compound  space group  case  experiment  theory  remark  result
BaCaMnO4  I4mm, No. 107  +1% uniaxial strain along [001]  -  r2SCANh  -  largest spin moment on one atom 2.644 μB
MgVGaO4  Imma, No. 74  -  -  HSE06  -  largest spin moment on one atom 1.858 μB
FeIr2  P-3m1, No. 164  spins up-up-down  -  PBEsol  -  largest spin moment on one atom 2.394 μB; density of states within about 0.4 eV of the Fermi level 1.091 states/eV per atom; spin polarisation near the Fermi level -4.63 %
HfCrRuAl  F-43m, No. 216  +1.6% biaxial strain in the (111) plane  -  r2SCANh  -  largest spin moment on one atom 3.431 μB
Pt3CoO4  Cc, No. 9  -  -  r²SCAN  -  largest spin moment on one atom 2.570 μB
CuCrO2  P63/mmc  +1.5% biaxial strain in the (0001) plane  CuCrO2 (R-3m): ordered moment 2.8 μB (for Cr, give or take 0.2, the largest moment of an elliptical helix, at 5 K, by neutron diffraction, on a single crystal)  LDA  -  largest spin moment on one atom 2.646 μB
CuFeO2  P63/mmc  spins parallel  CuFeO2 (delafosite, R-3m): ordered moment 4.4 μB (for Fe)  AM05+U  doubtful: it relaxed to a cell whose proportions differ from the given one's by over 8%  largest spin moment on one atom 4.365 μB
Sr2VNbO6  C2/m, No. 12  spins alternating (010) planes  -  r²SCAN  doubtful  largest spin moment on one atom 1.495 μB
MnAuSe4  P2/m, No. 10  spins 120° spiral  -  HSE06  -  largest spin moment on one atom 3.717 μB
MnPtTe  R3m  -1% uniaxial strain along [1-100]  -  HSE06  -  largest spin moment on one atom 4.420 μB
Co2Pt2NiAl5  Amm2  +2.4% uniaxial strain along [010]  -  vdW-DF-cx  doubtful  largest spin moment on one atom 0.159 μB
Rb2LiCrH6  P-3m1, No. 164  -  -  MS2  -  largest spin moment on one atom 2.657 μB
Fe  Fm-3m, No. 225  -  Fe (γ (fcc)): ordered moment 0.7 μB (for Fe, precipitates in fcc copper, 1.5-4.6 K, neutron diffraction)  WC  doubtful: differences from other cells or methods may come from unequal k-meshes, smearings or other settings  largest spin moment on one atom 0.362 μB
AgNi2IO6  R3  -1% biaxial strain in the (0001) plane  -  GAM  not the ground state  largest spin moment on one atom 1.319 μB
Mn2Cr3AlS8  R-3m, No. 166  -  -  PBEsol  -  largest spin moment on one atom 3.897 μB
HfZrVTe6  Cm  spins alternating (001) planes  -  HSE06+D3(BJ)  -  largest spin moment on one atom 2.048 μB